Simulation summary

Compound & Space group & System & Method & Remark & Result & observed \\
\hline
tetragonal Co$_2$Pd$_3$Si$_{10}$ & I4/mmm & +1.6% biaxial strain in the (001) plane, other dimensions held & vdW-DF & - & calculated electronic band gap 0.00 eV & - \\
rock-salt lithium chloride & - & +3% biaxial strain in the (111) plane & HSE06 & - & calculated direct gap E$_g$,dir 7.384 eV & unstrained LiCl (Fm-3m): band gap = 9.4 eV \\
monoclinic Ge$_2$NbReSi$_2$ & Cm & - & PBE & doubtful: it includes the strain energy of another functional's geometry & ΔH$_f$ -0.22 eV per atom & - \\
tetragonal Se$_4$TeZn$_5$ & I$\bar{4}$m2 & - & Stillinger-Weber (force field) & - & atomic volume 24.0 A^3/atom & - \\
Mg3Cd2O5 & Immm & - & MACE-MPA-0 (machine-learned potential) & - & bulk modulus 136 GPa & - \\
hexagonal Fe$_2$O$_9$Se$_3$ & P6$_3$/m & +3% uniaxial strain along [0001], other dimensions held & LDA+U & not the ground state & net magnetization 0.71 μB/atom & - \\
trigonal CdHgSe$_2$ & P3m1 & - & PBE+D3 & - & ΔH$_f$ -0.43 eV per atom & - \\
monoclinic Au$_3$In$_2$Sn & C2/m & - & PET-OMAD-S (machine-learned potential) & - & atomic volume 20.8 A^3/atom & - \\
trigonal Co$_2$Mo$_2$NiSi$_4$ & P3m1 & - & revPBE & - & calculated electronic band gap 0.00 eV & - \\
tetragonal Al$_2$BiLaO$_6$ & I$\bar{4}$2m & - & LDA & - & atomic volume 10.5 A^3/atom & - \\
Ti2Ta2Co5Ni & P4/mmm & - & SevenNet-0 (machine-learned potential) & - & C11 186.9 GPa; C12 187.7 GPa; C13 174.4 GPa; C33 214.4 GPa; C44 50.67 GPa & - \\
trigonal STeZn$_2$ & P3m1 & at 1 GPa & PBE & - & unit cell dimension a 4.085 Å; unit cell dimension c 6.719 Å; ρ 4.966 g cm⁻³; mean distance to the closest neighbouring atom 2.429 Å; shortest S–X distance (X in the first shell) 2.340 Å; longest S bond length in the first coordination shell 2.449 Å & - \\
cubic platinum disulfide & Pa$\bar{3}$ & - & r2SCAN+D3(BJ) & - & ΔH$_f$ -0.25 eV per atom & PtS2 (P-3m1): formation enthalpy = -109.16 kJ/mol (298 K) \\
cubic technetium mononitride & Pm$\bar{3}$m & at 6 GPa & PBEsol & - & density of states within about 0.2 eV of the Fermi energy 0.625 states/eV per atom & - \\
tetragonal indium monoselenide & I4/mcm & - & LDA & - & atomic volume 25.7 A^3/atom & - \\
trigonal C$_3$GeSn$_4$ & P3m1 & - & PET-OMAD-S (machine-learned potential) & doubtful: it includes the strain energy of another functional's geometry & ΔH$_f$ 0.72 eV per atom & - \\
orthorhombic GaIn$_3$P$_4$ & Amm2 & C2 order & HSEsol & doubtful: it includes the strain energy of another functional's geometry & total energy with respect to the Amm2-ordered phase -0.023 meV/atom & - \\
orthorhombic FeRu & Cmmm & - & r²SCAN & - & density of states within about 0.2 eV of the Fermi energy 0.802 states/eV per atom; Fermi velocity averaged over the Fermi surface 4.456 10⁵ m/s; spin polarization near E$_F$ 18.10 %; largest on-site spin moment 3.055 Bohr magnetons & - \\
TaWB4 & P-6m2 & on the lattice of ZrWB4 & vdW-DF-C09 & - & density of states within about 0.4 eV of the Fermi energy 0.263 states/eV per atom & - \\
monoclinic AsIn$_4$P$_2$Sb & C2 & - & PBE & - & total energy with respect to the Pmm2-ordered phase 0.087 meV/atom; max. Γ phonon freq. (computed cell) 293.8 cm-1 & - \\
hexagonal vanadium nitride & P6$_3$/mmc & - & r²SCAN & - & C33 827.9 GPa; C44 297.4 GPa; Hill-averaged Poisson ratio 0.235; polycrystalline longitudinal elastic wave velocity v$_l$ 10.07 km s⁻¹; polycrystalline transverse sound velocity 5.926 km s⁻¹; Debye temperature derived from elastic moduli 953.6 K & VN (Fm-3m): Poisson's ratio = 0.256 (film, VRH average of measured elastic constants), Debye temperature = 420 K (calorimetric) \\
tetragonal CaCr$_4$Zn$_8$ & I4/mmm & - & PBE & - & net magnetization 0.00 μB/atom & - \\
Mo3HfS8 & P-6m2 & - & PBEsol & - & density of states within about 0.4 eV of the Fermi energy 0.109 states/eV per atom & - \\
cubic indium phosphide & F$\bar{4}$3m & - & PBE+D3(BJ) & doubtful & ⟨ε$_∞$⟩ 11.47; long-wavelength index of refraction (isotropic average) 3.387 & electronic permittivity = 9.6 (300 K), refractive index = 3.134 (at 2000 nm) \\
hexagonal SSeTa$_2$ & P$\bar{6}$m2 & - & PET-MAD-S 1.6 (machine-learned potential) & - & lowest ω$_{opt}$(Γ) (< 0 if imaginary) 89.37 cm-1 & - \\
tetragonal strontium zirconate & - & - & r2SCAN+rVV10 & doubtful: it includes the strain energy of another functional's geometry & ΔE relative to Pnma 9.55 meV/atom & - \\
α-antimony trioxide & - & +1% biaxial strain in the (001) plane, other dimensions held & rev-vdW-DF2 & doubtful & orientationally averaged effective hole mass (harmonic average) 2.190 m_e & - \\
orthorhombic Al$_2$AsB$_2$N$_3$ & Pmm2 & - & rev-vdW-DF2 & - & atomic volume 12.9 A^3/atom & - \\
rutile hafnium oxide & P4$_2$/mnm & - & PBE & - & ΔE relative to Pca21 -4.38 meV/atom & - \\
triclinic CrN$_3$Sr$_2$ & P$\bar{1}$ & - & MS2 & - & m$_e$* 1.15 m_e & - \\
monoclinic Cd$_7$SSe$_2$Te$_4$ & Cm & -0.8% biaxial strain in the (001) plane & SevenNet-0 (machine-learned potential) & - & atomic volume 32.7 A^3/atom & - \\
WNiSi & Amm2 & at 3 GPa & PBE & - & density of states within about 0.4 eV of the Fermi energy 0.586 states/eV per atom & - \\